| formula | symmetry | case | theory | atomic volume [Å³/atom] | expt. |
|---|---|---|---|---|---|
| KNi₂CoO₆ | Cm | - | r²SCAN+rVV10 | 13 | - |
| Rb₃CuAu₂Bi₂ | C2/m | - | r²SCAN+rVV10 | 32 | - |
| Ba₂GdPaO₆ | Fm-3m | - | r2SCAN meta-GGA | 17 | - |
| K₂AgP | Cmcm | - | r2SCAN meta-GGA | 28 | volume 28.14 Å³/atom (diffraction) |
| Mn₂Co₄InSb | P4/mmm | - | r2SCAN meta-GGA | 13 | - |
| Li4GeO4 | P-1 | - | r2SCAN meta-GGA | 9 | Li4GeO4 (Cmcm): volume 9.60 Å³/atom (diffraction) |
| Ag(NH3)Br | P21/m | - | r²SCAN+rVV10 | 13 | volume 13.75 Å³/atom (100 K, diffraction) |
| La₂ZnO₄ | I4/mmm | - | HSE06 hybrid DFT | 15 | - |
| Ba₃Si₄B₄O₁₇ | P1 | - | r2SCAN meta-GGA | 12 | - |
| K₂SnBr₆ | Pc | - | r²SCAN+rVV10 | 35 | - |
| LiBF4 | Cmcm | - | r2SCAN meta-GGA | 10 | LiBF4 (P3121): volume 12.67 Å³/atom (200 K, diffraction) |
| Ca₄Fe₂O₇ | C2/m | - | r²SCAN+U | 13 | - |
| CuCo(SeO₃)₂ | P2₁/c | - | r²SCAN+U | 11 | - |
| YAsOCl | P-3m1 | - | r²SCAN+rVV10 | 21 | - |
| cubic CsK₂Sb | - | - | r²SCAN+rVV10 | 39 | - |
| Mn₃Co₆Sn₂Sb | Immm | - | r2SCAN meta-GGA | 13 | - |
| KNa₅O₃ | C2/m | - | DFT (PBE) | 16 | - |
| HfAuGa | F-43m | - | r2SCAN meta-GGA | 20 | - |
| Cs₂Ni(PO₄)(OH) | Cc | - | r2SCAN meta-GGA | 18 | - |
| K₃Bi₃O₈ | Pm | - | r²SCAN+D3 | 16 | - |
| NiVO₄ | C2/c | - | r²SCAN+U | 11 | - |
| PbCl2-type BaBrCl | - | - | r²SCAN+rVV10 | 32 | - |
| ScAlN₂ | I4₁/amd | - | HSEsol | 10 | - |
| Ba₃P₁₄ | C2/m | - | r²SCAN+rVV10 | 27 | Ba3P14 (P21/c): volume 24.94 Å³/atom (diffraction) |
| YFe₅ | P6/mmm | - | DFT (PBE) | 14 | volume 13.90 Å³/atom (diffraction) |
| CoFeO₂(OH)₂ | Pm | - | r²SCAN+U | 8 | - |
| inverse spinel CuFe₂O₄ | Imma | - | HSE06 hybrid DFT | 11 | - |
| Th₂Ta₃O₁₁ | P-62m | NSP calculation | r2SCAN meta-GGA | 14 | - |
| BeF₂ | I-43m | - | r2SCAN meta-GGA | 16 | volume 17.24 Å³/atom (diffraction) |
| NiIrZnGa | R-3m | - | r2SCAN meta-GGA | 13 | - |
| KTlCr₂F₆ | I422 | - | r²SCAN+U | 15 | - |
| BaMnRuH6 | Cc | - | r2SCAN meta-GGA | 11 | - |